{"formula": "Ca5Pt2Sb", "sg": "I4/mcm", "xc": "DFT-r2SCAN", "γ (most stable face and termination) [J/m²]": 0.41, "WF of the most easily formed facet in its most stable termination [eV]": 2.72}
{"formula": "Ba3Nb2O7", "sg": "I4/mmm", "xc": "DFT-r2SCAN", "net spin moment [μ_B/atom]": 0.00}
{"formula": "CrSI", "sg": "Pmmn", "xc": "r²SCAN+rVV10", "calculated ΔE (lowest direct gap − fundamental gap, free-standing 1L) [eV]": 0.11, "IP of the freestanding monolayer [eV]": 6.01, "ΔE_vac across an isolated layer [eV]": 0.00, "calculated bulk-to-monolayer band-gap widening [eV]": 0.21, "2D magnetization M_2D of a freestanding layer [μB per nm²]": 34.5}
{"formula": "BaNa2Si2O6", "sg": "P2_1", "xc": "PBEsol ΔSCF, scaled to measurement", "estimated E_abs (Ce³⁺, lowest 4f→5d) [eV]": 3.84}
{"formula": "rhombohedral bismuth telluride", "xc": "HSE06 with spin-orbit coupling", "HSE06 band gap including spin–orbit coupling [eV]": 0.15, "signed inversion gap at the HSE06 level (positive if normal, negative if inverted) [eV]": -0.56}
{"formula": "TaTi2C2", "sg": "C2/c", "case": "Mn in dilute solid solution", "xc": "DFT-PBEsol", "solution enthalpy ΔH_sol of manganese [eV]": 1.03, "manganese solution energy E_sol at saturation [eV]": 1.28, "Mn-induced volume change per dopant atom [Å3]": -5.4}
{"formula": "Sc4FeGa12", "sg": "Im-3m", "xc": "DFT-r2SCAN", "ρ_calc [g/cm^3]": 6.28, "energy above the lowest-energy combination of other phases [meV per atom]": 15, "E_coh [eV per atom]": 3.70, "electronic density of states at the Fermi level N(E_F) [per eV per atom]": 0.31}
{"formula": "Sc2MgN", "sg": "P63/mmc", "xc": "DFT-r2SCAN", "degree of elongation of the equilibrium particle shape": 1, "ECS flatness": 1.043, "Wulff area ratio A_{hkl}/A_total for the dominant form [%]": 34, "weighted surface energy of the Wulff shape [J/m²]": 1.22, "E_form (5 nm NP) [eV per atom]": -0.894, "particle sphericity from the Wulff construction": 0.93}
{"formula": "Rb4ZrSe4", "sg": "P42/nmc", "xc": "r²SCAN+rVV10", "E_form [eV per atom]": -1.51}
{"formula": "Ca3Ga3Ge2TaO14", "sg": "P321", "xc": "DFT-HSE06", "calculated VBM–CBM gap [eV]": 5.45}
{"formula": "Ga26SbN27", "sg": "Fm-3m", "case": "(100) surface", "xc": "DFT-r2SCAN", "remark": "may be polar", "E_surf [J/m²]": 0.43}
{"formula": "InMg2AgSe4", "sg": "Pmn2_1", "case": "(100) surface", "xc": "r²SCAN+rVV10", "E_surf [J/m²]": 0.53}
{"formula": "Nb24Si48N", "sg": "C2", "case": "without spin polarization", "xc": "DFT-r2SCAN", "mean atomic volume [Å³ per atom]": 14.5}
{"formula": "SrRhSn4", "sg": "I4/mcm", "xc": "r²SCAN+rVV10", "E_form [eV per atom]": -0.46}
{"formula": "Föppl-structure lithium peroxide", "case": "(10-10) surface", "xc": "DFT-r2SCAN", "remark": "on (10−10), next to O", "CH4 dissociated-state energy with the fragments next to each other (r2SCAN meta-GGA) [eV]": -1.08}
{"formula": "SnSb4Te7", "sg": "P-3m1", "xc": "r²SCAN+rVV10", "net spin moment [μ_B/atom]": 0.00}